Computed values

* tetragonal MoB, compare: elements: DFT-PBEsol PBEsol equilibrium volume 10.16 Å³ per atom, formation energy calculated with the PBEsol functional -0.567 eV/atom; vs experiment: volume = 10.23 Å³/atom (diffraction), formation enthalpy = -104 kJ/mol, or -0.538 eV per atom (at 298 K)
* LaZn₂Ga₂ [I4/mmm], compare: mixture: DFT-PBEsol PBEsol equilibrium volume 18.92 Å³ per atom, formation energy calculated with the PBEsol functional -0.540 eV/atom
* CsMnTe₂ [I-4m2], compare: mixture: DFT-PBEsol PBEsol equilibrium volume 35.10 Å³ per atom, formation energy calculated with the PBEsol functional -0.373 eV/atom, highest PBEsol on-site magnetic moment 3.70 Bohr magnetons
* KRh₄Zn₂P₂ [P4/mmm], compare: mixture: DFT-PBEsol PBEsol equilibrium volume 16.57 Å³ per atom, formation energy calculated with the PBEsol functional -0.564 eV/atom
* CrB-type YSi, compare: elements: DFT-PBEsol PBEsol equilibrium volume 21.07 Å³ per atom, formation energy calculated with the PBEsol functional -0.930 eV/atom; vs experiment: formation enthalpy = -135 kJ/mol, or -0.698 eV/atom (298 K)
* ZnPdF₆ [R-3], compare: mixture: DFT-PBEsol PBEsol equilibrium volume 12.26 Å³ per atom, formation energy calculated with the PBEsol functional -1.677 eV/atom; vs experiment: volume = 12.10 Å³/atom (diffraction)
* PdAuSn₈ [C222], compare: mixture: DFT-PBEsol PBEsol equilibrium volume 24.19 Å³ per atom, formation energy calculated with the PBEsol functional -0.194 eV/atom
* MnPO3F [P63mc], compare: mixture: DFT-PBEsol PBEsol equilibrium volume 12.06 Å³ per atom, formation energy calculated with the PBEsol functional -2.087 eV/atom, highest PBEsol on-site magnetic moment 4.14 Bohr magnetons
* Cs2RbCaF5 [Pmm2], compare: mixture: DFT-PBEsol PBEsol equilibrium volume 21.91 Å³ per atom, formation energy calculated with the PBEsol functional -3.101 eV/atom
* BaTiO3 [Cmc21], compare: structure: DFT-PBEsol PBEsol equilibrium volume 13.38 Å³ per atom, formation energy calculated with the PBEsol functional -3.183 eV/atom; vs experiment: BaTiO3 (P4mm): formation enthalpy = -1647 kJ/mol (298 K); BaTiO3 (R3m): volume = 12.84 Å³/atom (diffraction)
* antiperovskite CoNi₃N, compare: elements: DFT-PBEsol PBEsol equilibrium volume 10.02 Å³ per atom, formation energy calculated with the PBEsol functional 0.121 eV/atom, highest PBEsol on-site magnetic moment 1.95 Bohr magnetons
* Rb2KScF6 [R3], compare: structure: DFT-PBEsol PBEsol equilibrium volume 19.24 Å³ per atom, formation energy calculated with the PBEsol functional -3.290 eV/atom; vs experiment: Rb2KScF6 (P21/c): volume = 18.16 Å³/atom (150 K, diffraction)
* NaLiBe2N2 [Aea2], compare: mixture: DFT-PBEsol PBEsol equilibrium volume 10.88 Å³ per atom, formation energy calculated with the PBEsol functional -0.760 eV/atom
* KLi₂Be₃P₃ [P6₃/mmc], compare: mixture: DFT-PBEsol PBEsol equilibrium volume 15.58 Å³ per atom, formation energy calculated with the PBEsol functional -0.509 eV/atom
* AcAuN [C2/m], compare: mixture: DFT-PBEsol PBEsol equilibrium volume 21.52 Å³ per atom, formation energy calculated with the PBEsol functional -0.752 eV/atom
* LiCuO2 [C2/m], compare: structure: DFT-PBEsol PBEsol equilibrium volume 9.32 Å³ per atom, formation energy calculated with the PBEsol functional -1.134 eV/atom